We ran PBEsol on LaCeBr6 (P-6) (remark: doubtful) and found that its theoretical widest band gap in the vicinity of the Fermi level is 1.555 eV. We ran LDA on the (10-10) surface of wurtzite ZnO (P63mc) (11.2 Å film) and found that its electron affinity (EA) is 5.04 eV. In the lab, it shows an electron affinity of 4.6 eV ((10-10) face). When ordered Mg₀.₇₅Zn₀.₂₅O (I4/mmm, No. 139) is calculated with LDA, the theoretical electronic band gap is 2.44 eV. When ordered ZrAs₁.₂₅P₀.₇₅ (Pm, No. 6) is calculated with PET-OMat-S (machine-learned potential), the incompressibility is 115 GPa. When TiMo₃C₃N (P3m1, No. 156) is calculated with r2SCAN (remark: doubtful: it includes the strain energy of another functional's geometry), the formation energy is -0.27 eV/atom. We ran PBEsol on the (112̄0) surface plane of barium silicide (BaSi₂) (P6/mmm, No. 191) (8.2 Å thin film) and found that its surface energy γ is 0.52 J/m². When the (100) In₃P₂As surface (I4/mmm, No. 139) (7.8 Å thin film) is calculated with PBEsol, the surface energy γ is 0.65 J/m². When a Ta-on-W substitution in a sheet of Cu₂WP₂Cl₂ (substituted fraction x = 1/4) is calculated with r2SCAN (remark: doubtful), the electron affinity (EA) is 4.17 eV. We ran revPBE+D3(BJ) on a film with its surfaces parallel to the (112̄0) planes of ordered Mg₀.₅Zn₀.₅Se (thickness of about 10 Å, with substitution of the outermost Se by O) and found that its ionisation energy is 5.23 eV. When the (110) surface of GeSiO4 (C2221) (15.0 Å film) is calculated with PBEsol, the electron affinity (EA) is 4.33 eV. We ran r2SCAN on the (001) NiAl₂ surface (Immm, No. 71) (12.0 Å thin film) and found that its workfunction is 4.14 eV. When InGaAlP3 (Imm2) is calculated with PBE0@PBE, the theoretical widest band gap in the vicinity of the Fermi level is 2.756 eV and the theoretical E_LUMO − E_HOMO is 2.756 eV. When a neutral Si vacancy (site 11 of 11) in GeSi₁₁ (Cm, No. 8) (Ge-rich case, periodic cell with 36 atoms) is calculated with LDA (remark: doubtful: it includes the strain energy of another functional's geometry), the formation enthalpy is 3.37 eV. When ordered W₀.₅Mo₀.₅S₁.₅Se₀.₅ (P3m1, No. 156) is calculated with PBE, the theoretical widest band gap in the vicinity of the Fermi level is 0.619 eV and the theoretical E_LUMO − E_HOMO is 0.619 eV. We ran PBEsol on a neutral Fe vacancy (site 1 of 2) in LuScFe₄O₈ (C2/m, No. 12) (28-atom supercell) (remark: not the ground state) and found that its mean density of states in a window of roughly ±0.4 eV centred on EF is 0.506 states/eV per atom, its spin polarization P close to the Fermi level is -50.02 %, its total spin magnetic moment of the cell is 29.86 Bohr magnetons and its maximum local spin moment is 3.542 Bohr magnetons. We ran PBEsol on a neutral Al vacancy (site 3 of 3) in Al₃BAs₄ (R3m, No. 160) (32-atom supercell) and found that its average outward movement of the atoms coordinating the defect site is -0.282 Å and its maximum displacement of a host atom from its unrelaxed position is 0.288 Å. We ran PBE on a Ga-on-Pb substitution (site 2 of 3) in Pb₃ZrTi₂O₉ (P4mm, No. 99) (substituted fraction x = 1/6) and found that its theoretical widest band gap in the vicinity of the Fermi level is 0.244 eV and its theoretical E_LUMO − E_HOMO is 0.000 eV. When ordered In₀.₂₅Ga₀.₂₅Al₀.₅Sb (Pm, No. 6) is calculated with LDA, the formation energy is -0.14 eV/atom. We ran r2SCAN on the (110) NbW₄ surface (I4/mmm, No. 139) (4.5 Å thin film) and found that its mean density of states in a window of roughly ±0.2 eV centred on EF is 1.058 states/eV per atom. We ran r2SCAN on Mg5AlIn (C2/m) (remark: doubtful: it includes the strain energy of another functional's geometry) and found that its ΔE_mix vs. C2/m Mg₅In₂ and C2/m Mg₅Al₂ is -2.068 meV/atom. When InScZnO₄ (R3m, No. 160) is calculated with PBEsol, the formation energy is -2.23 eV/atom. When a vanadium-on-Nb substitution in NbCo₂ (Fd3̄m, No. 227) (substituted fraction x = 1/8) is calculated with PET-OMat-S (machine-learned potential), the substitution energy is 0.25 eV. We ran PBE on the (100) Ca₂Sb surface (I4/mmm, No. 139) (9.4 Å thin film) (remark: doubtful: it includes the strain energy of another functional's geometry) and found that its surface energy γ is 0.72 J/m². When an As-on-Se substitution (site 1 of 2) in Cd₃S₂Se (Cm, No. 8) (substituted fraction x = 1/6) is calculated with PBEsol, the a is 15.54 Å, the unit cell dimension b is 4.104 Å, the c-axis length is 10.03 Å, the ⟨dNN⟩ (dopant site, 4-fold coordination) is 2.574 Å and the volumetric strain based on volume per atom is -0.210 %. When a neutral Mg vacancy in B1 magnesium monoxide (32-atom supercell) is calculated with r²SCAN+rVV10, the average outward movement of the atoms coordinating the defect site is 0.091 Å and the maximum displacement of a host atom from its unrelaxed position is 0.091 Å. When a Si-on-Ga substitution in strontium lanthanum gallate (SrLaGaO₄) (I4mm, No. 107) (substituted fraction x = 1/5) is calculated with PBEsol, the a is 3.801 Å, the c-axis length is 12.48 Å, the ⟨dNN⟩ (dopant site, 6-fold coordination) is 1.824 Å and the volumetric strain based on volume per atom is -2.039 %. We ran PBE on the (101) surface of tetragonal WSi2 (I4/mmm) (12.0 Å film) and found that its surface energy γ is 2.12 J/m². When ordered W₀.₅Mo₀.₅Ge₀.₅Si₁.₅ (Cm, No. 8) is calculated with LDA, the mean density of states in a window of roughly ±0.4 eV centred on EF is 0.157 states/eV per atom. We ran PBEsol on a neutral S vacancy in a sheet of AsSbSTe₂ (biaxial strain ε∥ = +1.5%, cell size 35 atoms) (remark: doubtful) and found that its electron affinity (EA) is 4.95 eV. When the (110) surface of Ru2PtCoAl2 (P4mm) (8.2 Å film) is calculated with r2SCAN, the theoretical electronic band gap is 0.00 eV. When the (001) surface of GaAl2 (Immm) (8.7 Å film) is calculated with r2SCAN (remark: doubtful: it includes the strain energy of another functional's geometry), the surface energy γ is 0.99 J/m². We ran PET-OMat-S (machine-learned potential) on the (112̄0) surface plane of hafnium(III) nitride (HfN) (P6₃mc, No. 186) (8.6 Å thin film) and found that its surface energy γ is 1.28 J/m².